Computed values

Within PBEsol+D3(BJ), Cd_Ag in Ag2GeS2Te [Imm2, no. 44] (25% Cd) is found to have a computed ε(lowest unoccupied) − ε(highest occupied) of 0.000 eV.

Within PBEsol+D3(BJ), the (100) face of rubidium tin trichloride [P2_1/m, no. 11] (10.9 Å film) is found to have an EA of 2.6 eV.

Neutral Vac_Al in Al3Cu4 [R-3, no. 148] (28-atom cell, Cu-rich) was studied in PBEsol, where its formation energy equals 0.3 eV.

Within PBEsol, the (110) face of IrCrVSi [F-43m, no. 216] (4.1 Å film) (remark: doubtful) is found to have a total magnetic moment per atom of 0.4 Bohr magnetons per atom.

The (110) face of ZnCa2O3 [Cmc2_1, no. 36] (11.2 Å film) was studied in r2SCAN (remark: doubtful: the cells may differ in a second way, such as a distortion that only some of them made, so their differences needn't come from the stated change), where its EA equals 1.3 eV.

Within PBEsol, the (100) face of SnPbS2 [Pmmn, no. 59] (6.2 Å film) (remark: doubtful) is found to have an E_vac − E_F of 4.0 eV. When Sn0.5Pb0.5S (alloy, orthorhombic layered (SnS type), Pnma) is measured, the work function is 4.2 eV (film, (100) face, UPS).

Within PET-OMAD-S+D3(BJ) (machine-learned potential), the (110) face of zinc cyanamide [I-42d, no. 122] (12.4 Å film) is found to have a surface energy γ of 0.5 J/m².

ordered Cd0.2Zn0.8Te [I-4, no. 82] was studied in r2SCAN, where its cell length a equals 9.797 Å and its c-axis length equals 6.206 Å.